DFT results

When Ir-site Al in honeycomb Na$_{2}$IrO$_{3}$ (16.7% Al substitution) is calculated with DFT (PBEsol), the largest spin moment on one atom is 0.670 μB.
When P-site Si (site 1 of 3) in a sheet of GeP (sublattice concentration 1/18) is calculated with PBE+D3, the net spin moment of the cell is 1 μB and the largest spin moment on one atom is 0.187 μB.
We ran PBE+D3 on the (100) surface of Te$_{2}$Se (space group C2) (7.2 Å thick) (remark: doubtful: the k-points may have missed a band edge, or a crossing of bands) and found that its ionization potential is 4.90 eV.
When the (001) surface of Fe$_{2}$TiO$_{5}$ (space group Cmcm) (5.1 Å thick) is calculated with DFT (PBE) (remark: not the ground state), the mean distance to the nearest neighbour is 1.838 Å, the distance between the film's outermost nuclei is 2.890 Å and the shortest distance between two atoms is 1.782 Å.
When Cd substituting for Al in LaYAlGaO6 (space group R3) (1 in 4) is calculated with DFT (r2SCAN), the net spin moment of the cell is 1 μB and the largest spin moment on one atom is 0.085 μB.
We ran DFT (PBE) on F substituting for O in WO3 (space group Pm-3m) (1 in 24) and found that its lattice constant a is 3.826 Å, its mean distance from the doped site to its 2 nearest neighbours is 2.011 Å and its change in volume per atom is 0.385 %.
We ran DFT (PBEsol) on In4AlAs5 (space group Cm) (remark: doubtful: it includes the strain energy of another functional's geometry) and found that its formation energy is -0.23 eV per atom.
We ran HSE06@PBE on the (11-20) surface of BAlNP (space group R3m) (4.7 Å film) and found that its computed band gap is 1.39 eV.
We ran PBE+D3(BJ) on an ultrathin sheet of WSSe (space group R3m) (2-layer slab) and found that its mean distance to the nearest neighbour is 2.453 Å, its height between the outermost atoms is 9.466 Å and its mean spacing of the layers is 6.207 Å.
When CoNi$_{2}$Al$_{3}$ (space group P2$_{1}$/m) is calculated with MEAM (force field) (remark: doubtful: it relaxed to a cell whose proportions differ from the given one's by over 8%), the shear modulus (Hill average) is 70.38 GPa and the Young's modulus (Hill average) is 183.3 GPa.
When neutral antisite Ta on the W sublattice in TaWC (space group P3m1) (pure-element reservoirs, 27-atom supercell) is calculated with DFT (PBE) (remark: doubtful: it includes the strain energy of another functional's geometry), the formation energy is -0.77 eV.
When WReO6 (space group P4/mmm) is calculated with DFT-LDA (remark: doubtful), the density of states within about 0.4 eV of the Fermi level is 0.163 states/eV per atom.
We ran PBE+D3(BJ) on an ultrathin sheet of Hf$_{2}$ZrSe$_{3}$Te$_{3}$ (space group Cm) (1-layer) and found that its cleavage energy is 0.47 J/m².
When a neutral vacant Sc site (site 3 of 3) in YSc$_{3}$InN$_{5}$ (space group Cm) (supercell of 30 atoms) is calculated with DFT-LDA (remark: doubtful), the net spin moment of the cell is 0.199 μB and the largest spin moment on one atom is 0.024 μB.
We ran DFT (PBE) on the (10$\bar{1}$0) surface of K$_{2}$PtF$_{6}$ (space group P$\bar{3}$m1) (5.1 Å thick) and found that its surface energy is 0.19 J/m².
When the (10$\bar{1}$0) surface of Li$_{2}$HCl (space group R$\bar{3}$m) (4.8 Å thick) is calculated with DFT (r2SCAN), the computed smallest direct gap is 4.326 eV.
We ran DFT (r2SCAN) on ThAg$_{2}$ (space group P6/mmm) and found that its lattice constant a is 4.872 Å, its lattice constant c is 3.339 Å, its density is 10.83 g/cm³, its mean distance to the nearest neighbour is 2.965 Å and its shortest distance between two atoms is 2.813 Å. Measurements on it find a = 4.837, c = 3.354 Å (diffraction).
We ran DFT (PBE) on the (100) surface of Ni2B (space group I4/mcm) (7.5 Å film) and found that its work function is 4.37 eV.
We ran DFT (PBE) on the (010) surface of marcasite-type CuSe$_{2}$ (12.5 Å thick) and found that its work function is 5.11 eV.
When Mo-site Nb (next to 4 S and 2 Se) in ordered MoSSe$_{0.25}$Te$_{0.75}$ (space group Cm) (sublattice concentration 1/8) is calculated with DFT (r2SCAN) (remark: doubtful), the computed widest gap near the Fermi level is 0.444 eV.
We ran RPBE on NbMo$_{3}$Se$_{8}$ (space group Pmm2) and found that its density of states within about 0.4 eV of the Fermi level is 0.275 states/eV per atom.
We ran PBE+D3(BJ) on the (010) surface of ordered Ga$_{0.5}$Al$_{0.5}$N (space group Pmc2$_{1}$) (16.3 Å thick) and found that its computed smallest direct gap is 2.519 eV.
When the (010) surface of LiAuAsCl (space group Pmmn) (9.5 Å thick) is calculated with DFT (PBE), the density of states within about 0.2 eV of the Fermi level is 0.155 states/eV per atom.
We ran DFT (r2SCAN) on a neutral vacant Sn site in SnWO$_{4}$ (space group I4$_{1}$md) (supercell of 24 atoms) and found that its mean outward shift of the defect site's first shell of neighbours is 0.125 Å and its largest shift of a host atom is 0.220 Å.
When the (100) surface of TiSi (space group Cmmm) (9.0 Å film) is calculated with PET-OMAD-S (machine-learned potential), the surface energy is 1.66 J/m².
We ran DFT (PBEsol) on ordered Cd$_{0.6}$Zn$_{0.4}$S (space group Cm) and found that its lattice constant a is 13.18 Å, its lattice constant b is 3.962 Å, its lattice constant c is 9.793 Å, its density is 4.666 g/cm³, its mean distance to the nearest neighbour is 2.401 Å and its β of the conventional cell is 119.0 °.
When ordered In$_{0.75}$Ga$_{0.25}$S (space group Pm) is calculated with PBE+D3(BJ), the bulk modulus is 31 GPa.
We ran DFT-LDA on the (0001) surface of hexagonal diamond Sn (space group P6$_{3}$/mmc) (15.4 Å film with H-terminated surfaces) and found that its work function is 4.66 eV.
When MgAl (space group P2/m) is calculated with DFT (PBEsol), the density of states within about 0.4 eV of the Fermi level is 0.432 states/eV per atom.
We ran optB88-vdW on WMoTeS3 (space group P3m1) and found that its energy of mixing from WMoTe4 and WMoS4 in the P-6m2 structure is 51.14 meV/atom.
When Na$_{4}$OBr$_{2}$ (space group I4/mmm) is calculated with DFT-LDA, the lattice constant a is 4.399 Å and the lattice constant c is 14.51 Å. As measured, it has a = 4.521, c = 14.908 Å (X-ray diffraction).
When Ge4CoSi11 (space group Cm) (far pair) is calculated with HSE03, the computed widest gap near the Fermi level is 0.240 eV and the computed gap between filled and empty levels is 0.240 eV.